## Pb2Hg2SeS3 (space group P3m1)
GGA-PBEsol results
electron band mass: 0.16 mₑ

## Ru4FeGa5 intermetallic (space group P4/mmm)
r²SCAN results
calculated bandgap energy: 0.00 eV

## Co2AuCuSn4 intermetallic (space group P-3m1)
HSE results
N(E) within ~0.2 eV of EF: 0.427 states/eV per atom

## cesium nickel iodide CsNiI3 (space group P6_3/mmc)
HSE results
remark: not the ground state
calculated bandgap energy: 2.46 eV
experimental value: optical gap = 1.47 eV (powder, diffuse reflectance)

## CaMn2Bi2 intermetallic (space group P2_1/m), (010) surface plane, film 4.0 angstroms in thickness
GGA-PBEsol results
remark: not the ground state
N(E) within ~0.2 eV of EF: 0.911 states/eV per atom
degree of spin polarisation around EF: -4.03 %
maximum local spin moment: 3.896 μ_B

## ScCr5 intermetallic (space group C2/m)
PET-OMat-S (machine-learned potential) results
formation energy from the elements: 0.23 eV atom⁻¹

## CaY4Pt5 (space group P4/mmm), (101) surface, 10.2 Å film
PET-OMAD-S (machine-learned potential) results
specific surface energy: 1.48 J m⁻²

## Ni5Cu7 (space group C2/m), Ag substituting for Ni (next to 10 Cu and 2 Ni), 1 in 15
r²SCAN results
N(E) within ~0.4 eV of EF: 1.008 states/eV per atom

## Y3Zn4Al7 intermetallic (space group P-1)
TASK results
N(E) within ~0.4 eV of EF: 0.305 states/eV per atom

## FeCo3Ni intermetallic (space group R3m), Mn_Fe, site fraction 1/7
r²SCAN results
remark: doubtful
ΔE_sub: 0.13 eV

## CuMoO4-III, Cl_O (next to 1 Cu and 2 Mo), 12.5% Cl doping
HSE results
remark: not the ground state; doubtful
calculated largest Eg near the Fermi energy: 0.972 eV

## rubidium potassium calcium hydride RbKCaH4 (space group I4mm), (100) surface plane, film 11.0 angstroms in thickness
TPSS results
calculated direct gap Eg,dir: 3.428 eV